Calculated properties

[r²SCAN+rVV10] CsTl2AcBr6 (R3): ΔE_f = -1.67 eV atom⁻¹
[r²SCAN+rVV10] FrTl2Cl3 (I4/mmm): ΔE_f = -1.49 eV atom⁻¹
[r²SCAN] Ba2HfIrO6 (R-3m): ΔE_f = -2.69 eV atom⁻¹
[r²SCAN] BiSF (P63/mmc): ΔE_f = -1.36 eV atom⁻¹
[r²SCAN+rVV10] LuO(IO3) (Pca21): ΔE_f = -1.91 eV atom⁻¹
[r²SCAN+rVV10] KHg2SeBr8 (P-1): ΔE_f = -0.58 eV atom⁻¹
[r²SCAN+rVV10] BiSI (P21/m): ΔE_f = -0.47 eV atom⁻¹ [measured: BiSI (Pnma): formation enthalpy -121.2 kJ/mol (powder, 298 K, EMF with an ionic-liquid electrolyte)]
[r²SCAN] Sr2Pt2Ag (C2/c): ΔE_f = -0.73 eV atom⁻¹
[r²SCAN] Co2S3 (R-3c): ΔE_f = -0.49 eV atom⁻¹ [measured: Co2S3 (phase not stated): formation enthalpy -51 kcal/mol (298 K)]
[r²SCAN] Pd2AuBi (P4/mmm): ΔE_f = -0.11 eV atom⁻¹
[r²SCAN] ZrRuIrIn (F-43m): ΔE_f = -0.66 eV atom⁻¹
[r²SCAN] ZnCrPuO6 (P-31c): ΔE_f = -2.15 eV atom⁻¹
[r²SCAN+rVV10] Na5At4Cl (I4/mmm): ΔE_f = -1.40 eV atom⁻¹
[r²SCAN] RhSi4 (P3121): ΔE_f = -0.23 eV atom⁻¹
[r²SCAN+U] Y3UO7 (Cmcm): ΔE_f = -3.84 eV atom⁻¹
[r²SCAN] LiNbCoGa (F-43m): ΔE_f = -0.31 eV atom⁻¹
[r²SCAN] argyrodite-type Ag7TaS6 (Pc): ΔE_f = -0.38 eV atom⁻¹
[r²SCAN] Sc2TiSnN (P4/mmm): ΔE_f = -1.19 eV atom⁻¹
[r²SCAN+rVV10] Rb2SnSe2S (P-1): ΔE_f = -1.08 eV atom⁻¹
[r²SCAN] Ba4SrTa3O12 (Im-3m): ΔE_f = -3.17 eV atom⁻¹
[r²SCAN] Ti3GaB4 (Pmmm): ΔE_f = -0.90 eV atom⁻¹
[r²SCAN+rVV10] Ba4InP4 (P42/nmc): ΔE_f = -1.06 eV atom⁻¹
[r²SCAN] PdPt3Zn7 (Cmcm): ΔE_f = -0.48 eV atom⁻¹
[r²SCAN+rVV10] Ba6RhBi2 (P21/c): ΔE_f = -0.71 eV atom⁻¹
[r²SCAN] Pd2PtCu (Cmmm): ΔE_f = -0.10 eV atom⁻¹
[r²SCAN] Rb3(B12H12)Cl (R-3m): ΔE_f = -0.55 eV atom⁻¹
[r²SCAN+rVV10] Y3PTe2 (C2/m): ΔE_f = -1.74 eV atom⁻¹
[r²SCAN+U] Li4FeAlO6 (C2): ΔE_f = -2.24 eV atom⁻¹
[r²SCAN+rVV10] AlTe (P-3m1): ΔE_f = -0.43 eV atom⁻¹
[r²SCAN] Fe4RhAl5 (Pmmm): ΔE_f = -0.38 eV atom⁻¹
[r²SCAN] Ba2Pd2Cu (C2/c): ΔE_f = -0.42 eV atom⁻¹
[r²SCAN+rVV10] C6H5N3O2 (P212121): ΔE_f = 0.04 eV atom⁻¹